At the DFT-HSE06 level, PtCu2Zn3 (space group P4/mmm) shows an energy of formation of -0.31 eV per atom.

At the r2SCAN+rVV10 level, NbMoSeTe3 (space group P3m1) (+3% biaxial strain in the (0001) plane) (remark: doubtful: two programs disagree under rVV10) shows a net moment of 0.14 μB per atom.

At the SevenNet-l3i5 (machine-learned potential) level, GaAl2N2P (space group Cm) shows a volume of 13.6 Å³ per atom.

According to PBEsol+DMFT, Rb2Ag2TiSe4 (space group C222) has a largest lasting moment of a d shell in the paramagnet of 0.000 μB and a largest instantaneous moment of a d shell of 1.513 μB.

According to vdW-DF-cx, CdGa4P4Se (space group R3m) has a volume of 22.2 Å³ per atom.

According to DFT-HSE06, InGa3Sb3As (space group Pmm2) (+1.5% uniaxial strain along [100], other dimensions held) has a calculated smallest direct gap of 0.217 eV.

According to DFT-PBEsol, D022 TaAl3 (space group I4/mmm) (+2% biaxial strain in the (001) plane) has a lowest optical phonon at the zone centre (negative if imaginary) of 159.1 cm⁻¹.

At the revTPSS level, orthorhombic Bi2SiO5 (space group Cmc21) (-0.5% biaxial strain in the (100) plane) shows a calculated band gap of 2.92 eV.

According to DFT-PBEsol, AgGaTe2O8 (space group C2/m) (on the lattice of AgInTe2O8) (remark: doubtful: the gap is so narrow that the bands may be crossed or inverted) has a calculated smallest direct gap of 0.293 eV.

According to DFT-HSE06, In3Ga2P2Sb3 (space group R3m) (-0.5% uniaxial strain along [0001]) has a calculated band gap of 0.00 eV.

According to DFT-r2SCAN, Y2Cu2Te (space group P-6m2) (remark: without LO-TO splitting) has a top optical phonon of 231 cm⁻¹.

According to DFT-HSE06, BeCd3Se2Te2 (space group Pmm2) (on the lattice of BeMg3Se2Te2) has a calculated band gap of 1.65 eV.

According to MACE-MPA-0 (machine-learned potential), Y2Zn4AlGa3 (space group C222) has a volume of 18.5 Å³ per atom.

According to DFT-r2SCAN, YAu2Si2 (space group I4/mmm) (+6.75% shear strain between [110] and [001]) (remark: without LO-TO splitting) has a top optical phonon of 482 cm⁻¹.

At the DFT-r2SCAN level, BeCd3Te4 (space group I-42m) shows a bulk modulus of 45 GPa.

According to rMS-RPBEl, MoReS3Te (space group P3m1) (remark: doubtful: it includes the strain energy of another functional's geometry) has an energy of formation of -0.34 eV per atom.

At the DFT-PBEsol level, GeO2 (space group I41/amd) shows a volume of 10.5 Å³ per atom. As measured, GeO2 (P42/mnm) has a volume of 9.22 Å³/atom (diffraction).

At the DFT-r2SCAN level, Cu2NiSiO4 (space group P2/m) shows a largest spin moment on one atom of 1.635 μB.

According to DFT-PBEsol, MgCdZn2S4 (space group R3m) (-3.6% uniaxial strain along [11-20], other dimensions held) has a lowest optical phonon at the zone centre (negative if imaginary) of 37.11 cm⁻¹, a mean electronic relative permittivity of 5.655 and a long-wavelength refractive index (mean over directions) of 2.378.

According to DFT-HSE06, Sc4Au3In (space group R-3m) has a density of states within about 0.2 eV of the Fermi level of 0.497 states/eV per atom, a shear modulus (Hill average) of 41.40 GPa, a Young's modulus (Hill average) of 109.3 GPa, an elastic constant C11 of 165.5 GPa, an elastic constant C12 of 79.71 GPa and an elastic constant C13 of 59.57 GPa.

According to DFT (LDA), MgSc2In (space group Fm-3m) has a calculated band gap of 0.00 eV.

At the vdW-DF3-opt1 level, Zr2N2O (space group I4/mmm) (remark: without LO-TO splitting) shows a top optical phonon of 752 cm⁻¹.

According to DFT-r2SCAN, Au3AgZn4 (space group R-3m) (at 10 GPa) has a density of states within about 0.2 eV of the Fermi level of 0.220 states/eV per atom.

According to DFT-HSE06, Ti4CO (space group P2/m) has a density of states within about 0.2 eV of the Fermi level of 0.500 states/eV per atom.

According to r2SCAN+rVV10, WMo3Se4Te4 (space group P3m1) (+1.12% shear strain between [1-100] and [11-20]) has a calculated smallest direct gap of 0.524 eV.

At the HISS level, Ge3Si2C (space group P3m1) shows a bulk modulus of 107 GPa.

According to SevenNet-0 (machine-learned potential), NiAgIn (space group Imma) has a bulk modulus of 83 GPa.

At the DFT-HSE06 level, PdPtNi2Ge2 (space group P4mm) shows a density of states within about 0.2 eV of the Fermi level of 0.133 states/eV per atom.

According to DFT-HSE06, Cs2Pd2CoS4 (space group Fmmm) has an energy of formation of -0.94 eV per atom.

According to DFT (LDA), L12 Ni3Fe (space group Pm-3m) (-3% uniaxial strain along [110]) has a density of states within about 0.2 eV of the Fermi level of 0.848 states/eV per atom, a mean Fermi velocity of 2.595 10⁵ m/s, a spin polarisation near the Fermi level of -63.04 %, a largest spin moment on one atom of 2.693 μB, an energy relative to the unstrained cell of 10.42 meV/atom and a uniaxial stress, positive in tension of -11.18 GPa. Measurements on unstrained Ni3Fe (Cu3Au type, Pm-3m) find an ordered moment of 2.97 μB (for Fe, ordered, neutron diffraction).

According to DFT-PBEsol, KYF4 (space group P4/mmm) has a calculated band gap of 6.56 eV.

At the DFT-HSE06 level, ordered ScTe0.5Se1.5 (space group P1) shows a calculated band gap of 0.73 eV.